Calculated properties

crystal & symmetry & case & theory & remark & result & experiment \\
\hline
InSn & P4/nmm & 4 + 4 superlattice & PBEsol & - & D$_{calc}$ 7.453 g/cm³; mean distance to the closest neighbouring atom 3.233 Å; lattice constant a 3.849 Å; unit cell dimension c 14.05 Å; average nearest-neighbor distance around Sn (CN = 10) 3.285 Å; average nearest-neighbor distance around In (CN = 10) 3.302 Å & - \\
Al$_2$MnNi & P4/mmm & - & LDA & - & net magnetization 0.49 Bohr magnetons per atom & Ni0.5Mn0.5Al (alloy, Pm-3m): saturation moment per atom = 0.385 μB (4 K, vibrating sample magnetometry) \\
HfInN$_2$ & P4/mmm & 3 + 3 superlattice & PBEsol & - & formation enthalpy -0.80 eV/atom & - \\
In$_2$SSe & - & 2D sheet, two layers, parallel, S over a hollow & LDA & doubtful & ionisation energy 5.82 eV & - \\
BaKSb & P6$_3$/mmc & - & r²SCAN & - & orientationally averaged effective hole mass (harmonic average) 0.210 mₑ; polycrystalline shear modulus in the Voigt-Reuss-Hill approximation 13.84 GPa; VRH-averaged elastic modulus E 34.91 GPa; elastic stiffness constant C$_{11}$ 43.99 GPa; elastic stiffness constant C$_{12}$ 25.14 GPa; elastic stiffness constant C$_{13}$ 9.68 GPa & - \\
Al$_2$CoFeIr$_2$Mn$_2$ & P-4m2 & - & PET-OMat-S (machine-learned potential) & - & formation enthalpy -0.45 eV/atom & - \\
Co$_4$IrNi & C2 & - & PBEsol & - & average nearest-neighbor distance around Co (CN = 12) 2.502 Å & - \\
AuHf$_3$ & P4/mmm & - & RPA@r²SCAN & - & formation enthalpy -0.27 eV/atom & - \\
Al$_2$CoIr & P4/mmm & 1 + 1 superlattice & r²SCAN & - & spin polarisation in the vicinity of the Fermi level 39.56 %; largest single-site spin moment (m$_{max}$) 0.577 Bohr magnetons & - \\
Co$_8$Lu$_2$NbV & P-4m2 & 1 + 1 superlattice & LDA & - & net magnetization 0.00 Bohr magnetons per atom & - \\
Bi$_2$Cl$_2$O$_4$PbSn & Amm2 & - & LDA & doubtful & orientationally averaged effective hole mass (harmonic average) 0.907 mₑ & - \\
Ga$_2$HfSn$_4$Zr & Cmme & 2 + 2 superlattice & OFR2 & doubtful: it includes the strain energy of another functional's geometry & formation enthalpy -0.15 eV/atom & - \\